{"compound": "orthorhombic ZrAg5", "space_group": "No. 65", "system": "lattice parameters set to ZrPd5 values", "method": "r²SCAN", "remark": "without LO-TO splitting", "top zone-centre optical mode [cm^-1]": 227}
{"compound": "tetragonal Li2TlPO4", "space_group": "No. 121", "method": "HSE06", "calculated band gap [eV]": 4.54}
{"compound": "Pt2Ge", "space_group": "I4/mmm", "method": "LAK", "remark": "doubtful: it includes the strain energy of another functional's geometry", "ΔE_f [eV/atom]": -0.45}
{"compound": "trigonal Sc2AlN3", "space_group": "No. 164", "system": "biaxially strained by +2.4% in the (0001) plane", "method": "r²SCAN", "cell volume per atom [Å³ per atom]": 10.8}
{"compound": "trigonal PdAuIn2", "space_group": "No. 164", "system": "biaxially strained by -3% in the (0001) plane", "method": "HSE06", "remark": "without LO-TO splitting", "top zone-centre optical mode [cm^-1]": 161}
{"compound": "monoclinic Ga2S2Se", "space_group": "No. 9", "system": "biaxially strained by -3% in the (001) plane", "method": "rSCAN", "E(ε) − E(0) [meV/atom]": 11.74, "mean biaxial stress (tension positive) [GPa]": -2.731}
{"compound": "monoclinic AlIn3P2Sb2", "space_group": "No. 8", "method": "r²SCAN", "ΔE_f [eV/atom]": -0.31}
{"compound": "tetragonal Cu2InGaTe4", "space_group": "No. 82", "system": "biaxially strained by +1.5% in the (110) plane", "method": "GGA-PBEsol", "remark": "doubtful: the gap is so narrow that the bands may be crossed or inverted", "calculated band gap [eV]": 0.04, "experiment": "Cu2InGaTe4 (alloy, I-42d): band gap = 1.27 eV (film, optical absorption)"}
{"compound": "triclinic Zn2SnSiSb2P2", "space_group": "No. 1", "method": "HSE06", "calculated band gap [eV]": 1.23}
{"compound": "cubic LaYAg2", "space_group": "No. 225", "method": "GGA-PBEsol", "B_0 [GPa]": 65}
{"compound": "monoclinic AsTe2", "space_group": "No. 12", "method": "LDA", "remark": "without LO-TO splitting", "top zone-centre optical mode [cm^-1]": 202}
{"compound": "ideal beta-cristobalite GeO2", "method": "r²SCAN", "a-axis length [Å]": 7.918, "D_calc [g/cm3]": 2.800, "average nearest-neighbor distance ⟨d_NN⟩ [Å]": 1.714, "mean separation ⟨d⟩ between germanium and its 4 closest neighbors [Å]": 1.714, "experiment": "GeO2 (α, tetragonal, P42/mnm): density = 6.239 g/cm³ (293 K)"}
{"compound": "tetragonal BaPt2As", "space_group": "No. 122", "system": "-3% [110] uniaxial strain, lateral dimensions fixed", "method": "PET-OMat-S (machine-learned potential)", "E(ε) − E(0) [meV/atom]": 5.409, "applied uniaxial stress (σ > 0 for tension) [GPa]": -2.127}
{"compound": "CsNa2SbSeS3", "space_group": "Cm", "method": "PET-OMat-S (machine-learned potential)", "ΔE_f [eV/atom]": -0.83}
{"compound": "CdBeSSe", "space_group": "P3m1", "method": "HSE06", "cell volume per atom [Å³ per atom]": 21.1}
{"compound": "NbSi2C3", "space_group": "I-4m2", "method": "SevenNet-l3i5 (machine-learned potential)", "remark": "without LO-TO splitting", "top zone-centre optical mode [cm^-1]": 750}